Computed values

Cs2NpBr6 (Fm-3m) by DFT-PBEsol -> lattice parameter a 10.96 Å, theoretical density 4.955 g cm⁻³, mean NN distance 2.987 Å, shortest interatomic distance 2.733 Å [measured: a = 11.082 Å (diffraction)]
CrFeRh14 (P4/mmm), rhodium-site platinum (site 2 of 5), 1 in 28 by DFT-r2SCAN (remark: doubtful) -> lattice parameter a 5.367 Å, unit-cell parameter c 7.590 Å, doped-site bond distance d_avg, averaged over the 12 nearest neighbours 2.710 Å, relative change in mean atomic volume 0.326 %
Mn6ZnGeN2 (P4/mmm), zinc-site cobalt, 1 in 4 by DFT-r2SCAN (remark: doubtful) -> lattice parameter a 3.992 Å, unit-cell parameter c 7.868 Å, doped-site bond distance d_avg, averaged over the 12 nearest neighbours 2.762 Å, relative change in mean atomic volume -0.983 %
Hf2InB2 (Cmmm) by DFT-r2SCAN -> lattice parameter a 3.114 Å, length of lattice vector b 14.19 Å, unit-cell parameter c 3.357 Å, theoretical density 11.05 g cm⁻³, mean NN distance 2.272 Å, shortest interatomic distance 1.716 Å
Hf3Ti4N7 (R-3m), nitrogen-site carbon (site 1 of 4), 4.76% C by DFT-r2SCAN -> lattice parameter a 3.104 Å, unit-cell parameter c 52.74 Å, doped-site bond distance d_avg, averaged over the 6 nearest neighbours 2.173 Å, relative change in mean atomic volume 0.371 %
MgWRh2 (P4/mmm) by DFT-r2SCAN -> lattice parameter a 2.862 Å, unit-cell parameter c 7.200 Å, theoretical density 11.65 g cm⁻³, mean NN distance 2.697 Å, shortest interatomic distance 2.686 Å
ordered Cs0.6Rb0.4I (C2/m) by DFT-HSE06 -> lattice parameter a 17.98 Å, length of lattice vector b 5.422 Å, unit-cell parameter c 13.30 Å, theoretical density 3.546 g cm⁻³, mean NN distance 3.791 Å, interaxial angle β in the conventional cell 119.5 °
MnTiVSe4 (P1), Cd substituting for Ti, 1 in 4 by DFT-HSE06 -> lattice parameter a 3.711 Å, length of lattice vector b 6.433 Å, unit-cell parameter c 7.142 Å, doped-site bond distance d_avg, averaged over the 6 nearest neighbours 2.769 Å, relative change in mean atomic volume 2.575 %
Hf3CoSi3 (C2/m), silicon-site arsenic (next to 3 Co, 5 Hf and 1 Si), 1 in 18 by DFT-r2SCAN -> lattice parameter a 9.819 Å, length of lattice vector b 3.809 Å, unit-cell parameter c 12.67 Å, doped-site bond distance d_avg, averaged over the 9 nearest neighbours 2.593 Å, relative change in mean atomic volume 0.265 %
AuAlGeSe4 (C2) by DFT-HSE06 -> lattice parameter a 8.129 Å, length of lattice vector b 10.60 Å, unit-cell parameter c 5.747 Å, theoretical density 5.812 g cm⁻³, mean NN distance 2.416 Å, mean Al–neighbor distance (4 nearest neighbors) 2.411 Å
Sc2Pd3Sn2 (R3m) by DFT-r2SCAN -> lattice parameter a 4.567 Å, unit-cell parameter c 22.30 Å, theoretical density 7.996 g cm⁻³, mean NN distance 2.755 Å, shortest interatomic distance 2.712 Å
Hf3Ti2Sb3 (P6_3/mcm), titanium-site niobium, 25% Nb by DFT-r2SCAN -> lattice parameter a 8.233 Å, unit-cell parameter c 5.525 Å, doped-site bond distance d_avg, averaged over the 8 nearest neighbours 2.865 Å, relative change in mean atomic volume 0.520 %
LaPt6Ga4 (P-6m2) by DFT-r2SCAN -> lattice parameter a 7.311 Å, unit-cell parameter c 3.980 Å
Co3N (P6322), Ge substituting for Co, 1 in 18 by DFT-r2SCAN (remark: doubtful) -> lattice parameter a 4.656 Å, unit-cell parameter c 4.196 Å, doped-site bond distance d_avg, averaged over the 2 nearest neighbours 2.275 Å, relative change in mean atomic volume 4.043 %
H6CdI2C2N2O2 (P-1), carbon-site phosphorus, 1 in 4 by r2SCAN+D3(BJ) -> lattice parameter a 4.167 Å, length of lattice vector b 7.659 Å, unit-cell parameter c 8.309 Å, average distance from the dopant atom to the nearest neighboring atom 1.415 Å, relative change in mean atomic volume 2.660 %
Ba2CaYTe4 (P2/m) by DFT-r2SCAN -> lattice parameter a 8.065 Å, length of lattice vector b 4.643 Å, unit-cell parameter c 8.230 Å